Simulation summary

orthorhombic K2S4W (Pnma) by HSE06+D3 => calculated smallest direct gap 2.54 eV, calculated band gap with SOC 2.54 eV, D_calc 3.49 g/cm3, energy relative to competing phases 7 meV atom⁻¹
orthorhombic GeMgN2 (Pna21) by r²SCAN+rVV10 => G-modulus 91 GPa, Young's modulus E 231 GPa
Ta4WC5 (I4/m) by r²SCAN => magnetization M 0.0 μB per atom
tetragonal BeCdSe2 (P41212) by r²SCAN+rVV10 => D_calc 5.09 g/cm3, energy relative to competing phases 78 meV atom⁻¹, cohesion energy 3.41 eV atom⁻¹
LiAlTe2 (Pna21) by r²SCAN+rVV10 => magnetization M 0.0 μB per atom
Hf2TiNb4C5 (P-1), neutral C vacancy by r²SCAN => ΔM_tot per vacancy 0.00 μB
tetragonal AlGa2Zr (I4/mmm) by r²SCAN => magnetization M 0.0 μB per atom
Cu15Al16S32 (P-4), no spin by r²SCAN => D_calc 3.42 g/cm3, cohesion energy 4.31 eV atom⁻¹, density of states at the Fermi energy 0.259 per eV per atom
Hf2WC3 (C2/m) by r²SCAN => magnetization M 0.0 μB per atom
monoclinic Cu2O11V4 (C2/m) by r²SCAN+U => D_calc 4.24 g/cm3, energy relative to competing phases 25 meV atom⁻¹
orthorhombic Te2Tl (Pnnm) by r²SCAN+rVV10 => atomic volume 36 Å3/atom
Co21Al2B6 (Fm-3m) by r²SCAN => magnetization M 0.9 μB per atom
Cs4K3NaW4S16 (P1), (011) surface, against: water by r²SCAN+rVV10 => E_vac − E_VBM (semilocal DFT) 5.37 eV, semilocal EA 3.30 eV
ZrSn2O6 (Pbcn) by r²SCAN => atomic volume 12 Å3/atom
monoclinic Ca5Ge10Y4 (Pm), (001) surface by r²SCAN => surface energy per unit area 0.5 J/m²
orthorhombic AsFe3 (Cmcm) by r²SCAN => largest atomic magnetic moment 2.88 μB, spontaneous magnetization 1.79 T, Fermi-level spin polarization magnitude 15 %, ferromagnetic stabilization energy relative to the lowest competing magnetic order 18 meV per magnetic atom
cubic HfNi4Pt (F-43m) by r²SCAN => bulk modulus B0 225 GPa
CsSc10Hf4Te24 (C2/m) by r²SCAN+rVV10 => atomic volume 34 Å3/atom
rhombohedral FrRbS (R-3m) by HSE => calculated bandgap energy 2.5 eV
tetragonal Cd2GeP4Si (I-4) by r²SCAN => bulk modulus B0 78 GPa
monoclinic O6SY2 (C2/c) by PBEsol ΔSCF, scaled to measurement => predicted lowest Ce³⁺ 4f → 5d excitation energy 3.83 eV
tetragonal Al3Cu2MgPS5 (P-4m2) by the study of doping limits (r²SCAN, against HSE06's band edges) => n-type doping limit below the conduction band minimum 1.21 eV, p-type doping limit above the VBM 0.99 eV, minimum of the electron and hole doping limits 0.99 eV
orthorhombic AgPt3Sn4 (Cmce), (110) surface by r²SCAN => surface energy per unit area 0.8 J/m²
Pb5Bi21MnThTe20Se4S4 (Cm) by r²SCAN+rVV10 (remark: the magnetic order is undecided) => largest atomic magnetic moment 4.49 μB, spontaneous magnetization 0.03 T, Fermi-level spin polarization magnitude 2 %, ferromagnetic stabilization energy relative to the lowest competing magnetic order 0.0 meV per magnetic atom
trigonal K2Ni2O7Si2 (P-31m), (10-10) surface by r²SCAN => valence band maximum below the vacuum level 3.5 eV
rhombohedral HfMoN3Nb (R3), (11-20) surface by r²SCAN => surface energy per unit area 2.8 J/m²
triclinic Ag5BiCs12CuTe24V5 (P1) by HSE => calculated band gap with SOC 1.27 eV
monoclinic Ba2Ca2SnTe5 (C2) by HSE => E_form -1.6 eV atom⁻¹
monoclinic H26K28O (Cm), neutral K-site vacancy by r²SCAN+rVV10 (remark: unsure) => ΔM_tot per vacancy 0.00 μB
triclinic Mo6O12Ra (P1) by HSE => D_calc 7.17 g/cm3, energy relative to competing phases 42 meV atom⁻¹
tetragonal Al2IrPbPd2 (P4/nmm) by r²SCAN => atomic volume 18 Å3/atom
trigonal BiLiTeTh (P-3m1) by r²SCAN+D4 => atomic volume 33 Å3/atom